Relaxed structures from a DFT study of Cu on Y's site in Y3Al5O12 (Ia-3d)

They can include metastable forms and reference structures, such as a clean host or a free molecule. Learned potentials proposed many of the starting structures, and made any amorphous part.

A periodic cell (Al40CuO96Y23, charge -2), relaxed in r2SCAN:
160
Lattice="0 0 -12.0104 0 12.0104 0 12.0104 0 0" pbc="T T T"
Al 6.003 -0.001 -12.005
Al 9.014 1.497 -12.009
Y 9.017 4.499 -12.001
Al 0 5.992 -12.007
Y 2.998 7.501 -12.005
Y 9.026 10.516 -11.998
Al 0.023 12.006 -11.98
Y 2.971 1.464 -11.926
O 5.429 1.788 -11.651
O 0.595 7.779 -11.673
O 6.61 4.217 -11.642
O 11.385 10.205 -11.647
O 1.781 11.616 -11.563
O 7.798 0.363 -11.404
O 4.225 5.631 -11.428
O 10.216 6.376 -11.406
O 9.584 2.643 -10.796
O 2.389 3.396 -10.8
O 8.399 8.641 -10.797
O 3.628 9.369 -10.815
Y 0.032 2.917 -10.472
Al 6 3.001 -10.505
Y 5.992 9.022 -10.508
Al 12.003 8.984 -10.525
O 11.593 0.652 -10.286
O 0.371 5.425 -10.223
O 6.381 6.609 -10.229
O 5.622 11.41 -10.218
O 3.42 1.277 -9.66
O 8.635 4.794 -9.614
O 2.666 7.193 -9.636
O 9.395 10.803 -9.605
O 7.216 2.395 -9.371
O 4.799 3.634 -9.376
O 10.778 8.399 -9.385
O 1.229 9.452 -9.407
Al 4.426 0.011 -9.018
Y 7.507 0.001 -9.009
Al 10.589 0.01 -9.018
Al 2.98 2.971 -9.003
Al 9.01 2.997 -9.007
Al 1.514 6.003 -9.008
Y 4.505 6 -9.01
Al 7.509 6.01 -9.009
Y 10.521 6.004 -9.008
Al 2.992 9.019 -9.02
Al 9.015 9.018 -9.01
Cu 1.506 11.752 -8.776
O 1.222 2.558 -8.615
O 10.772 3.615 -8.628
O 4.797 8.39 -8.642
O 7.22 9.615 -8.645
O 9.392 1.211 -8.408
O 2.665 4.816 -8.378
O 8.637 7.222 -8.401
O 3.39 10.756 -8.38
O 5.619 0.597 -7.801
O 6.382 5.409 -7.788
O 0.374 6.593 -7.792
O 11.624 11.381 -7.755
Y 5.988 2.99 -7.513
Al 12.004 3.025 -7.496
Al 6.003 9.012 -7.513
Y 0.035 9.074 -7.538
O 3.628 2.639 -7.203
O 8.394 3.373 -7.219
O 2.397 8.62 -7.219
O 9.598 9.376 -7.221
O 10.216 5.638 -6.61
O 4.226 6.381 -6.592
O 7.793 11.647 -6.613
O 1.775 0.398 -6.449
O 11.385 1.807 -6.367
O 6.611 7.798 -6.377
O 5.416 10.223 -6.373
O 0.592 4.234 -6.345
Y 2.968 10.541 -6.072
Al 0.013 0.012 -6.02
Al 5.998 0.002 -6.016
Al 3.01 1.516 -5.982
Y 9.022 1.5 -6.021
Y 2.996 4.508 -6.017
Al 9.003 4.505 -6.008
Al 0 6.017 -6.009
Al 6.008 6.009 -6.007
Al 3.007 7.516 -5.998
Y 9.018 7.514 -6.018
Al 9.011 10.515 -6.01
O 11.401 7.796 -5.652
O 6.614 1.789 -5.638
O 5.41 4.221 -5.634
O 0.606 10.221 -5.617
O 4.235 0.377 -5.396
O 7.794 5.641 -5.399
O 1.791 6.382 -5.392
O 10.217 11.644 -5.389
O 2.409 2.665 -4.777
O 9.604 3.377 -4.79
O 3.612 8.655 -4.794
O 8.402 9.379 -4.795
Y 0.005 2.997 -4.5
Al 6.01 3.002 -4.506
Y 5.996 9.02 -4.512
Al 12.006 9 -4.513
O 0.337 0.629 -4.19
O 11.637 5.413 -4.217
O 5.641 6.613 -4.217
O 6.376 11.404 -4.22
O 8.633 1.221 -3.606
O 3.377 4.793 -3.598
O 9.372 7.219 -3.61
O 2.629 10.794 -3.591
O 4.797 2.399 -3.374
O 7.221 3.611 -3.372
O 1.211 8.394 -3.38
O 10.787 9.595 -3.379
Al 1.489 0 -3.001
Y 4.492 0.002 -3.002
Al 7.504 0 -3.007
Y 10.508 0.002 -2.998
Al 3.003 2.999 -2.99
Al 9.006 3.004 -3.001
Y 1.501 6.004 -3.003
Al 4.507 6.006 -3.005
Y 7.507 6.006 -3.005
Al 10.506 6.007 -3.003
Al 3.002 9.011 -3.015
Al 9.005 9.009 -3.007
O 10.788 2.42 -2.628
O 1.212 3.619 -2.628
O 7.22 8.401 -2.639
O 4.797 9.613 -2.636
O 2.632 1.215 -2.421
O 9.371 4.795 -2.399
O 3.376 7.219 -2.411
O 8.631 10.79 -2.406
O 6.379 0.606 -1.792
O 5.642 5.401 -1.793
O 11.637 6.6 -1.79
O 0.339 11.38 -1.813
Y 5.996 2.993 -1.497
Al 12.009 3.014 -1.491
Y 0.006 9.019 -1.506
Al 6.01 9.011 -1.503
O 8.404 2.633 -1.215
O 3.614 3.355 -1.213
O 9.604 8.636 -1.219
O 2.411 9.347 -1.231
O 10.214 0.368 -0.632
O 1.792 5.63 -0.617
O 7.793 6.374 -0.609
O 4.241 11.631 -0.611
O 0.615 1.792 -0.394
O 11.399 4.216 -0.353
O 5.409 7.792 -0.375
O 6.619 10.221 -0.371
Al 3.005 4.493 -0.011
Al 6.008 6.003 -0.002
Al 9.004 7.508 0.001
Al 3.009 10.498 -0.022

A periodic cell (Al40CuO96Y23, charge -2), relaxed in r2SCAN:
160
Lattice="0 0 -12.0104 0 12.0104 0 12.0104 0 0" pbc="T T T"
Al 6.001 0 -12.001
Al 9.014 1.499 -12.007
Y 9.016 4.501 -12.001
Al 0 5.995 -12.009
Y 2.996 7.503 -12
Al 9.004 7.51 -12.009
Y 9.025 10.516 -11.996
Al 0.022 12.005 -11.981
Y 2.966 1.462 -11.931
O 0.593 7.779 -11.674
O 5.42 1.789 -11.643
O 6.612 4.216 -11.64
O 11.386 10.207 -11.647
O 1.78 11.62 -11.584
O 7.796 0.367 -11.402
O 4.226 5.629 -11.425
O 10.216 6.376 -11.407
O 9.589 2.645 -10.796
O 2.391 3.392 -10.795
O 8.396 8.641 -10.797
O 3.628 9.373 -10.813
Y 0.026 2.93 -10.482
Al 6.003 3.001 -10.503
Y 5.989 9.025 -10.504
Al 12.006 8.986 -10.522
O 11.597 0.656 -10.28
O 0.372 5.422 -10.225
O 6.382 6.605 -10.228
O 5.618 11.415 -10.216
O 3.386 1.259 -9.637
O 8.638 4.794 -9.612
O 2.669 7.192 -9.639
O 9.394 10.804 -9.606
O 7.219 2.398 -9.37
O 4.798 3.625 -9.375
O 10.773 8.399 -9.388
O 1.224 9.436 -9.4
Y 7.506 0.001 -9.009
Al 10.591 0.003 -9.013
Al 2.994 2.99 -9.002
Al 9.013 2.997 -9.006
Al 1.514 6.009 -9.01
Y 4.506 6.01 -9.007
Al 7.51 6.008 -9.006
Y 10.522 6.012 -9.009
Al 2.982 9.04 -9.015
Al 9.012 9.019 -9.01
Al 4.42 12.005 -9.005
Cu 1.481 0.276 -8.777
O 1.228 2.54 -8.606
O 10.779 3.614 -8.631
O 4.8 8.379 -8.64
O 7.217 9.618 -8.644
O 9.394 1.211 -8.408
O 2.661 4.814 -8.381
O 8.636 7.223 -8.4
O 3.424 10.733 -8.35
O 5.619 0.602 -7.799
O 6.382 5.406 -7.787
O 0.374 6.591 -7.793
O 11.621 11.38 -7.748
Y 5.991 2.991 -7.509
Al 12 3.029 -7.492
Al 6 9.013 -7.511
Y 0.037 9.088 -7.548
O 3.628 2.643 -7.202
O 8.399 3.373 -7.218
O 2.392 8.616 -7.213
O 9.593 9.377 -7.221
O 10.217 5.639 -6.61
O 4.226 6.38 -6.589
O 7.795 11.651 -6.613
O 1.777 0.403 -6.476
O 11.387 1.808 -6.368
O 6.61 7.797 -6.375
O 5.427 10.224 -6.364
O 0.595 4.234 -6.346
Y 2.978 10.539 -6.084
Al 0.012 0.007 -6.022
Al 6.001 0.003 -6.013
Al 3.012 1.517 -5.982
Y 9.023 1.5 -6.018
Y 2.999 4.51 -6.012
Al 9.004 4.507 -6.007
Al 0.001 6.022 -6.01
Al 6.009 6.01 -6.005
Al 3.007 7.516 -5.994
Y 9.019 7.516 -6.017
Al 9.011 10.517 -6.009
O 11.403 7.799 -5.654
O 6.616 1.792 -5.636
O 5.411 4.221 -5.631
O 0.614 10.226 -5.618
O 4.235 0.379 -5.396
O 7.795 5.641 -5.397
O 1.792 6.38 -5.389
O 10.216 11.645 -5.384
O 2.409 2.663 -4.776
O 9.604 3.378 -4.789
O 3.615 8.656 -4.793
O 8.403 9.381 -4.793
Y 0.005 2.997 -4.499
Al 6.01 3.003 -4.503
Al -0.001 9.003 -4.517
Y 5.999 9.02 -4.509
O 0.344 0.629 -4.196
O 11.638 5.413 -4.218
O 5.643 6.612 -4.214
O 6.377 11.409 -4.215
O 8.633 1.223 -3.603
O 3.377 4.792 -3.597
O 9.372 7.22 -3.61
O 2.632 10.796 -3.586
O 4.797 2.4 -3.371
O 7.22 3.612 -3.368
O 1.212 8.395 -3.381
O 10.789 9.595 -3.381
Al 1.49 -0.001 -3.001
Y 4.492 0.001 -2.998
Al 7.504 0.004 -3.001
Y 10.509 0.003 -3.001
Al 3.003 2.999 -2.989
Al 9.006 3.005 -3
Y 1.502 6.008 -3.002
Al 4.508 6.005 -3.002
Y 7.508 6.008 -3.002
Al 10.507 6.008 -3.005
Al 3.004 9.012 -3.015
Al 9.007 9.01 -3.006
O 10.789 2.42 -2.63
O 1.212 3.62 -2.629
O 7.221 8.402 -2.635
O 4.799 9.613 -2.633
O 2.63 1.217 -2.418
O 9.373 4.796 -2.399
O 3.377 7.219 -2.411
O 8.633 10.793 -2.404
O 6.378 0.611 -1.787
O 5.642 5.4 -1.79
O 11.638 6.599 -1.791
O 0.335 11.382 -1.818
Y 5.995 2.992 -1.494
Al 12.008 3.015 -1.494
Y 0.008 9.02 -1.506
Al 6.011 9.011 -1.5
O 8.405 2.635 -1.213
O 3.612 3.356 -1.211
O 9.605 8.638 -1.218
O 2.411 9.345 -1.23
O 10.215 0.369 -0.627
O 1.792 5.628 -0.615
O 7.793 6.375 -0.608
O 4.241 11.632 -0.611
O 0.611 1.796 -0.392
O 11.399 4.217 -0.354
O 5.409 7.792 -0.372
O 6.617 10.223 -0.368
Al 3.006 4.493 -0.007
Al 6.008 6.004 0
Al 3.009 10.498 -0.023

A periodic cell (Al20CuO48Y11, charge -2), relaxed in r2SCAN:
80
Lattice="6.0052 6.0052 -6.0052 6.0052 6.0052 6.0052 6.0052 -6.0052 -6.0052" pbc="T T T"
O 11.619 0.648 -10.273
Al 10.598 0 -9.012
O 13.234 2.559 -8.619
O 9.403 1.206 -8.425
Al 12.007 3.028 -7.497
O 8.411 3.339 -7.235
O 7.801 -0.371 -6.625
O 6.619 -4.211 -6.402
O 11.396 1.8 -6.378
O 12.61 4.229 -6.345
Al 9.019 -1.509 -6.023
Y 9.022 1.493 -6.012
Al 9.014 4.49 -6.033
Y 15.026 4.512 -6.004
Al 6.028 6 -5.983
O 6.605 1.775 -5.671
O 7.788 5.614 -5.564
O 10.227 -0.376 -5.406
O 13.806 6.375 -5.391
O 8.399 -2.61 -4.8
O 14.416 2.664 -4.782
O 9.626 3.371 -4.806
Y 6.032 -3.065 -4.479
Al 6.003 2.977 -4.52
Y 11.999 3.005 -4.501
O 6.385 -0.582 -4.221
O 12.356 0.622 -4.204
O 11.618 5.42 -4.212
O 9.395 7.262 -3.651
O 8.666 1.196 -3.63
O 15.408 4.798 -3.592
O 4.776 2.392 -3.385
O 7.228 3.448 -3.395
O 13.221 8.39 -3.376
Y 4.506 -0.001 -3.005
Al 7.521 0 -3.006
Y 10.51 -0.001 -3.006
Al 3.009 3.006 -2.996
Al 8.988 3.024 -3.009
Cu 7.515 6.01 -2.982
Al 10.424 6.004 -3.006
Y 13.514 6.005 -3.006
Al 8.989 8.984 -3.003
O 4.776 -2.393 -2.627
O 10.795 2.398 -2.631
O 13.22 3.62 -2.637
O 8.667 -1.196 -2.382
O 2.626 1.215 -2.425
O 9.403 4.742 -2.357
O 6.385 0.581 -1.791
O 11.618 6.589 -1.799
O 5.614 5.356 -1.745
Al 12.004 3.016 -1.5
Y 6.032 3.061 -1.532
Y 12 9.003 -1.512
O 8.398 2.608 -1.21
O 3.592 3.346 -1.216
O 9.625 8.639 -1.205
O 4.234 -0.379 -0.614
O 10.228 0.375 -0.605
O 7.787 6.395 -0.455
O 11.425 4.213 -0.347
Y 8.985 4.53 -0.063
Al 6.001 0.01 0.001
Al 9.019 1.505 0.012
Al 6.027 6.008 -0.027
Al 12.006 5.994 -0.008
Al 9.014 7.518 0.021
Y 2.978 1.473 0.057
O 5.418 1.79 0.342
O 6.619 4.209 0.39
O 11.396 10.208 0.365
O 10.238 6.382 0.607
O 9.597 2.658 1.209
Al 5.999 2.987 1.493
O 8.631 4.789 2.418
O 4.789 3.603 2.624
Al 9.015 2.997 2.989
Al 7.494 6.004 2.999
O 6.349 5.381 4.195

A periodic cell (Al40CuO96Y23, charge -2), relaxed in r2SCAN:
160
Lattice="0 0 -12.0104 0 12.0104 0 12.0104 0 0" pbc="T T T"
Al 9.012 1.496 -12.007
Y 9.016 4.497 -11.999
Al -0.001 5.992 -12.007
Y 2.996 7.502 -12.002
Al 9.002 7.506 -12.009
Y 9.024 10.513 -11.996
Al 0.019 12.002 -11.984
Al 6 12.008 -12.002
Y 2.969 1.466 -11.934
O 0.593 7.778 -11.672
O 5.421 1.787 -11.646
O 6.609 4.214 -11.639
O 11.385 10.205 -11.648
O 1.778 11.615 -11.562
O 7.794 0.363 -11.403
O 4.224 5.63 -11.425
O 10.215 6.374 -11.406
O 9.59 2.638 -10.795
O 2.391 3.392 -10.798
O 8.396 8.639 -10.797
O 3.627 9.37 -10.813
Y 0.031 2.925 -10.474
Al 6 2.998 -10.503
Y 5.988 9.022 -10.505
Al 12.003 8.986 -10.522
O 11.615 0.642 -10.271
O 0.372 5.421 -10.223
O 6.379 6.605 -10.228
O 5.618 11.411 -10.216
O 3.395 1.261 -9.648
O 8.635 4.791 -9.613
O 2.663 7.195 -9.636
O 9.394 10.802 -9.607
O 7.217 2.395 -9.371
O 4.795 3.624 -9.375
O 10.774 8.397 -9.387
O 1.223 9.457 -9.404
Cu 1.508 0.002 -8.994
Al 4.422 0 -9.008
Y 7.506 -0.001 -9.008
Al 10.591 0 -9.009
Al 2.982 2.977 -9
Al 9.012 2.994 -9.006
Al 1.513 6.005 -9.008
Y 4.503 6.005 -9.007
Al 7.508 6.005 -9.007
Y 10.52 6.005 -9.007
Al 2.982 9.033 -9.016
Al 9.012 9.016 -9.01
O 1.223 2.552 -8.612
O 10.775 3.614 -8.628
O 4.795 8.386 -8.64
O 7.218 9.615 -8.645
O 9.394 1.208 -8.409
O 2.663 4.815 -8.379
O 8.635 7.22 -8.401
O 3.396 10.748 -8.367
O 5.618 0.599 -7.8
O 6.379 5.405 -7.788
O 0.372 6.59 -7.792
O 11.618 11.37 -7.747
Y 5.988 2.988 -7.511
Al 12.003 3.025 -7.494
Al 6 9.012 -7.512
Y 0.032 9.085 -7.542
O 3.627 2.64 -7.202
O 8.396 3.371 -7.218
O 2.391 8.618 -7.217
O 9.591 9.373 -7.221
O 10.216 5.637 -6.609
O 4.224 6.38 -6.59
O 7.794 11.647 -6.613
O 1.779 0.396 -6.457
O 11.385 1.805 -6.368
O 6.609 7.796 -6.376
O 5.421 10.223 -6.37
O 0.593 4.232 -6.344
Y 2.97 10.544 -6.081
Al 0.019 0.008 -6.031
Al 5.999 0.002 -6.013
Al 3.008 1.514 -5.983
Y 9.024 1.497 -6.019
Y 2.996 4.508 -6.014
Al 9.003 4.504 -6.007
Al -0.001 6.018 -6.008
Al 6.007 6.008 -6.005
Al 3.004 7.516 -5.996
Y 9.016 7.513 -6.016
Al 9.011 10.515 -6.009
O 11.399 7.796 -5.652
O 6.615 1.79 -5.637
O 5.409 4.22 -5.632
O 0.61 10.22 -5.616
O 4.237 0.379 -5.394
O 7.792 5.638 -5.398
O 1.79 6.381 -5.39
O 10.216 11.643 -5.383
O 2.409 2.664 -4.776
O 9.603 3.375 -4.788
O 3.612 8.655 -4.793
O 8.402 9.379 -4.793
Y 0.005 2.994 -4.5
Al 6.009 3.001 -4.504
Y 5.995 9.019 -4.51
Al 12.007 8.999 -4.514
O 0.339 0.629 -4.193
O 11.636 5.411 -4.216
O 5.641 6.61 -4.215
O 6.376 11.405 -4.217
O 8.632 1.219 -3.602
O 3.375 4.792 -3.597
O 9.371 7.217 -3.608
O 2.629 10.795 -3.587
O 4.796 2.399 -3.371
O 7.219 3.61 -3.369
O 1.21 8.393 -3.378
O 10.787 9.593 -3.378
Al 1.488 0 -3.002
Y 4.491 0 -3.002
Al 7.503 0 -3.002
Y 10.509 0 -3.002
Al 3.002 2.999 -2.99
Al 9.005 3.002 -3
Y 1.5 6.005 -3.003
Al 4.507 6.005 -3.002
Y 7.506 6.005 -3.003
Al 10.505 6.005 -3.002
Al 3.002 9.011 -3.015
Al 9.005 9.008 -3.005
O 10.787 2.417 -2.627
O 1.211 3.618 -2.627
O 7.219 8.4 -2.636
O 4.796 9.612 -2.634
O 2.629 1.215 -2.417
O 9.37 4.793 -2.397
O 3.375 7.218 -2.409
O 8.632 10.791 -2.403
O 6.376 0.607 -1.788
O 5.641 5.399 -1.79
O 11.636 6.598 -1.789
O 0.338 11.382 -1.813
Y 5.995 2.991 -1.494
Al 12.007 3.011 -1.491
Y 0.005 9.017 -1.506
Al 6.009 9.01 -1.501
O 8.403 2.632 -1.212
O 3.612 3.356 -1.212
O 9.603 8.635 -1.217
O 2.409 9.346 -1.229
O 10.216 0.368 -0.623
O 1.791 5.629 -0.615
O 7.792 6.372 -0.607
O 4.237 11.631 -0.61
O 0.611 1.791 -0.39
O 11.399 4.214 -0.353
O 5.408 7.79 -0.373
O 6.616 10.221 -0.369
Al 3.005 4.494 -0.008
Al 6.007 6.002 0
Al 3.008 10.496 -0.022

A periodic cell (Al40CuO96Y23), relaxed in r2SCAN:
160
Lattice="0 0 -12.0104 0 12.0104 0 12.0104 0 0" pbc="T T T"
Al 11.949 0.007 -12.008
Al 3.007 4.482 -11.996
Y 9.023 4.491 -11.999
Al 0.003 5.984 -11.991
Al 6.007 5.99 -12.009
Al 9.009 7.495 -12.009
O 11.37 10.216 -11.668
O 5.369 1.756 -11.632
O 6.586 4.199 -11.628
O 0.615 7.798 -11.637
O 1.749 11.54 -11.487
O 7.779 0.356 -11.412
O 4.218 5.62 -11.385
O 10.228 6.374 -11.394
O 9.593 2.622 -10.798
O 2.432 3.323 -10.791
O 8.416 8.637 -10.795
O 3.62 9.374 -10.804
Y 0.009 2.902 -10.47
Al 5.994 2.968 -10.51
Y 6.038 8.994 -10.521
Al 11.997 9.028 -10.544
O 11.646 0.611 -10.276
O 0.386 5.404 -10.217
O 6.375 6.611 -10.224
O 5.639 11.383 -10.219
O 3.182 0.935 -9.711
O 8.63 4.782 -9.62
O 2.626 7.229 -9.618
O 9.411 10.8 -9.613
Cu 2.014 11.458 -9.596
O 1.283 9.707 -9.474
O 7.217 2.382 -9.376
O 4.742 3.493 -9.378
O 10.843 8.429 -9.368
Al 9.011 2.989 -9.007
Al 2.916 3.053 -8.964
Al 1.496 6.01 -8.996
Y 4.516 5.998 -9.004
Al 7.515 6.003 -9.014
Y 10.521 5.983 -9
Al 3.038 8.937 -9.005
Al 9.029 9.02 -9.009
Al 4.518 11.983 -9.007
Y 7.56 12.006 -9.011
Al 10.622 12.002 -8.999
O 1.207 2.582 -8.624
O 10.765 3.615 -8.632
O 4.8 8.41 -8.645
O 7.23 9.611 -8.649
O 9.413 1.201 -8.412
O 2.671 4.839 -8.391
O 8.654 7.219 -8.422
O 3.332 10.777 -8.403
O 5.619 0.607 -7.809
O 6.364 5.39 -7.811
O 0.37 6.609 -7.787
O 11.599 11.325 -7.726
Y 6.001 2.985 -7.508
Al 11.991 3.026 -7.493
Al 6.023 9.012 -7.511
Y 11.994 9.095 -7.489
O 3.586 2.617 -7.237
O 8.388 3.362 -7.222
O 2.389 8.647 -7.249
O 9.591 9.361 -7.216
O 10.214 5.629 -6.607
O 4.219 6.389 -6.616
O 7.785 11.64 -6.62
O 1.773 0.367 -6.442
O 11.384 1.801 -6.371
O 6.608 7.79 -6.384
O 5.379 10.23 -6.409
O 0.593 4.232 -6.347
Al 0.01 0.008 -6.039
Al 5.999 -0.001 -6.009
Al 2.987 1.504 -5.995
Y 9.027 1.494 -6.014
Y 2.988 4.513 -6
Al 8.998 4.495 -6.008
Al 5.999 6.001 -6.008
Al 12.004 6.013 -6.005
Al 2.995 7.518 -6.018
Y 9.012 7.5 -6.011
Y 2.929 10.549 -5.981
Al 9.006 10.51 -6.007
O 11.392 7.8 -5.651
O 6.602 1.783 -5.642
O 5.388 4.212 -5.646
O 0.609 10.208 -5.593
O 4.229 0.376 -5.4
O 7.781 5.63 -5.41
O 1.787 6.386 -5.402
O 10.21 11.638 -5.378
O 2.409 2.658 -4.783
O 9.601 3.37 -4.787
O 3.595 8.645 -4.8
O 8.393 9.371 -4.795
Al 6 3 -4.509
Y 12.002 2.991 -4.498
Y 5.996 9.007 -4.516
Al 11.995 8.989 -4.496
O 0.331 0.622 -4.189
O 11.637 5.413 -4.211
O 5.632 6.606 -4.222
O 6.372 11.391 -4.227
O 8.626 1.214 -3.601
O 3.371 4.789 -3.606
O 9.372 7.212 -3.608
O 2.626 10.793 -3.594
O 4.789 2.398 -3.37
O 7.212 3.607 -3.374
O 1.203 8.382 -3.37
O 10.785 9.597 -3.364
Al 1.484 0.002 -3.011
Y 4.501 0.003 -3.031
Y 10.497 0 -3.012
Al 2.999 3.007 -3.01
Al 9.001 3 -3
Y 1.495 5.994 -3.003
Al 4.506 5.998 -3.005
Y 7.505 5.997 -3.005
Al 10.506 6.001 -2.992
Al 2.996 8.991 -3.023
Al 8.997 9 -3.007
Al 7.5 12.001 -3.007
O 10.782 2.409 -2.622
O 1.211 3.609 -2.626
O 7.21 8.389 -2.644
O 4.783 9.603 -2.639
O 2.631 1.212 -2.41
O 9.371 4.788 -2.391
O 3.371 7.208 -2.404
O 8.623 10.781 -2.4
O 6.362 0.595 -1.793
O 5.632 5.391 -1.784
O 11.642 6.596 -1.771
O 0.371 11.394 -1.78
Y 6.008 2.992 -1.502
Al 12.004 3.005 -1.493
Al 5.998 8.99 -1.513
Y 11.997 8.993 -1.509
O 8.382 2.632 -1.212
O 3.605 3.362 -1.216
O 9.6 8.623 -1.22
O 2.402 9.336 -1.241
O 10.197 0.37 -0.633
O 1.795 5.619 -0.591
O 7.79 6.361 -0.594
O 4.208 11.636 -0.626
O 0.623 1.766 -0.398
O 5.393 7.779 -0.373
O 6.594 10.208 -0.376
O 11.407 4.2 -0.342
Y 2.96 1.492 -0.057
Al 3.049 10.453 -0.07
Al 8.991 1.495 -0.002
Y 3 7.477 -0.018
Y 9.007 10.502 -0.008
Al 6 11.998 -0.005

A periodic cell (Al20CuO48Y11), relaxed in r2SCAN with forces of up to 0.22 eV/Å left:
80
Lattice="6.0052 6.0052 -6.0052 6.0052 6.0052 6.0052 6.0052 -6.0052 -6.0052" pbc="T T T"
O 11.908 0.594 -10.104
Al 10.604 -0.002 -9.034
Al 9.043 2.982 -9.003
Al 14.992 3.011 -8.957
O 13.235 2.594 -8.573
O 9.442 1.177 -8.423
Al 11.998 3.06 -7.457
O 8.447 3.305 -7.224
O 7.823 -0.399 -6.609
O 6.638 -4.233 -6.355
O 11.442 1.786 -6.36
O 12.629 4.23 -6.301
Al 9.047 -1.537 -6.014
Al 6.025 -0.027 -6.007
Y 9.027 1.469 -5.996
Al 9.063 4.46 -6.027
Y 15.057 4.491 -5.974
Al 6.109 5.949 -5.995
Al 12.02 5.994 -5.969
O 6.619 1.744 -5.661
O 7.843 5.591 -5.596
O 10.286 -0.4 -5.458
O 13.821 6.347 -5.352
O 8.461 -2.667 -4.782
O 14.443 2.617 -4.781
O 9.66 3.342 -4.791
Y 6.079 -2.998 -4.475
Al 6.045 2.951 -4.5
Y 12.025 2.999 -4.473
O 6.412 -0.613 -4.202
O 12.437 0.584 -4.233
O 11.588 5.42 -4.182
O 8.71 1.162 -3.636
O 15.465 4.783 -3.593
O 4.806 2.353 -3.378
O 7.261 3.403 -3.358
O 9.081 7.077 -3.428
O 13.256 8.389 -3.377
Y 4.531 -0.024 -2.993
Al 7.551 -0.006 -2.99
Y 10.543 -0.018 -3
Al 3.048 2.981 -2.994
Al 9.018 2.977 -2.997
Y 13.51 5.986 -2.989
Al 10.408 5.938 -2.949
O 4.794 -2.395 -2.617
O 10.838 2.335 -2.617
O 13.257 3.598 -2.626
Cu 7.377 6.3 -2.646
O 8.71 -1.186 -2.355
O 2.651 1.195 -2.38
O 9.418 4.665 -2.303
O 6.415 0.585 -1.772
O 5.847 5.487 -1.842
O 11.611 6.583 -1.791
Y 6.092 2.933 -1.53
Al 12.038 2.981 -1.484
Y 12.037 8.982 -1.498
O 8.441 2.543 -1.176
O 3.67 3.364 -1.229
O 9.656 8.646 -1.194
O 7.83 6.401 -0.663
O 4.273 -0.401 -0.618
O 10.302 0.34 -0.472
O 11.45 4.196 -0.346
Y 2.985 1.433 0.004
Y 9.048 4.455 -0.036
Al 6.056 6.012 0.024
Al 9.065 7.508 0.005
Al 9.051 1.459 0.058
O 6.637 4.203 0.348
O 5.397 1.757 0.391
O 11.46 10.194 0.392
O 10.23 6.338 0.609
O 9.678 2.604 1.241
Al 6.028 2.979 1.491
O 8.661 4.767 2.4
O 4.783 3.511 2.626
Al 7.539 5.976 3.012
O 6.363 5.361 4.177

A periodic cell (Al20CuO48Y11), relaxed in r2SCAN with forces of up to 0.13 eV/Å left:
80
Lattice="6.0052 6.0052 -6.0052 6.0052 6.0052 6.0052 6.0052 -6.0052 -6.0052" pbc="T T T"
O 11.854 0.613 -10.179
Al 10.602 0.013 -9.071
O 13.219 2.569 -8.614
O 9.432 1.187 -8.453
Al 11.983 3.059 -7.5
O 8.428 3.318 -7.263
O 7.802 -0.388 -6.64
O 6.619 -4.216 -6.401
O 11.419 1.798 -6.396
O 12.611 4.237 -6.348
Al 9.038 4.47 -6.062
Al 9.03 -1.523 -6.047
Y 9.014 1.487 -6.032
Y 15.038 4.503 -6.012
Al 6.081 5.966 -6.028
O 6.604 1.756 -5.699
O 7.82 5.605 -5.626
O 10.271 -0.387 -5.499
O 13.803 6.361 -5.394
O 8.44 -2.655 -4.816
O 14.429 2.641 -4.805
O 9.636 3.357 -4.824
Y 6.053 -2.999 -4.514
Al 6.021 2.963 -4.541
Y 12.003 3.01 -4.513
O 12.406 0.604 -4.252
O 6.394 -0.608 -4.239
O 11.576 5.424 -4.218
O 8.691 1.17 -3.667
O 15.453 4.797 -3.622
O 9.081 7.091 -3.483
O 4.789 2.368 -3.412
O 7.236 3.413 -3.399
O 13.238 8.398 -3.413
Al 8.97 -2.988 -2.987
Y 4.509 -0.01 -3.029
Al 7.528 0.002 -3.028
Y 10.529 -0.005 -3.028
Al 3.033 2.997 -3.027
Al 8.988 2.989 -3.037
Al 10.4 5.952 -2.99
Y 13.506 5.999 -3.025
O 4.78 -2.383 -2.656
O 10.805 2.381 -2.651
O 13.239 3.612 -2.659
Cu 7.422 6.282 -2.72
O 8.682 -1.185 -2.397
O 2.631 1.208 -2.414
O 9.34 4.719 -2.352
O 5.869 5.501 -1.898
O 6.395 0.597 -1.809
O 11.596 6.592 -1.829
Y 6.071 2.953 -1.562
Al 12.017 3.001 -1.52
Y 12.019 8.994 -1.534
O 3.652 3.377 -1.261
O 8.42 2.572 -1.215
O 9.633 8.65 -1.228
O 4.251 -0.393 -0.652
O 7.812 6.414 -0.633
O 10.273 0.354 -0.536
O 11.418 4.214 -0.388
Y 9.015 4.477 -0.051
Al 5.996 -0.001 -0.005
Y 2.965 1.446 -0.038
Al 9.03 1.477 0.012
Al 6.049 6.032 -0.012
Al 12.009 5.992 -0.035
Al 9.046 7.523 -0.012
O 6.613 4.216 0.316
O 5.377 1.765 0.358
O 11.432 10.204 0.352
O 10.221 6.355 0.582
O 9.654 2.615 1.204
Al 6.009 2.989 1.455
O 8.64 4.778 2.366
O 4.764 3.519 2.592
Al 9.026 2.988 2.973
Al 7.518 5.989 2.981
O 6.346 5.368 4.148
